First-principles data

* baddeleyite-type titanium(IV) oxide, (0 1 0) surface, thickness t = 7.3 Å: GGA-PBEsol computed minimum vertical band gap 1.916 eV [expt.: bulk TiO2 (anatase, I41/amd): smallest direct gap 3.5 eV]
* AlB2-type scandium diboride, lead incorporated on the scandium sublattice, 4.17% Pb-doped: LDA mean density of states in a window of roughly ±0.4 eV centred on E_F 0.295 states/eV per atom
* ScFe4As2 (P42/mnm, no. 136): GGA-PBEsol a 6.950 Å, c-axis length 3.708 Å, calculated density 7.756 g/cc, mean NN distance 2.376 Å, minimum interatomic distance 2.308 Å
* Sr2BiF2 (I4/mmm, no. 139): r²SCAN+D4+SOC mean density of states in a window of roughly ±0.4 eV centred on E_F 0.157 states/eV per atom
* AgSbH6 (Fm-3m, no. 225): rSCAN (remark: doubtful: it includes the strain energy of another functional's geometry) formation enthalpy 0.4 eV per atom
* M'-type lutetium orthotantalate, strontium incorporated on the lutetium sublattice, 1/4 substitution: r²SCAN+rVV10 net spin magnetization integrated over the cell 1 μ_B, maximum local spin moment 0.093 μ_B
* Zr4NS (I41md, no. 109): HSE (remark: doubtful: it includes the strain energy of another functional's geometry) formation enthalpy -1.2 eV per atom
* Zr4Mo4CN7 (Pm, no. 6), neutral molybdenum monovacancy (site 3 of 4), calculated in a cell of 32 atoms: HSE12s mean density of states in a window of roughly ±0.4 eV centred on E_F 0.264 states/eV per atom
* LaNiRuGe2 (I-4m2, no. 119), (1 0 0) surface, thickness t = 12.2 Å: SevenNet-l3i5 (machine-learned potential) γ_surf 1.1 J/m^2
* tricobalt boride (I-42m, no. 121): GGA-PBEsol volume per atom 9 Å³/atom [expt.: Co3B (Pnma): volume 9.54 Å³/atom (diffraction)]
* Nb3IrPt2 (P4/mmm, no. 123), (1 1 0) surface, thickness t = 4.0 Å: HISS computed VBM–CBM gap 0.0 eV
* YMnVSi2 (I-4m2, no. 119), neutral manganese antisite on the vanadium site, calculated in a cell of 25 atoms: PBEsol+DMFT long-time d-shell moment in the paramagnet (maximum over sites) 2.869 μ_B, largest equal-time local magnetic moment of any d shell 3.179 μ_B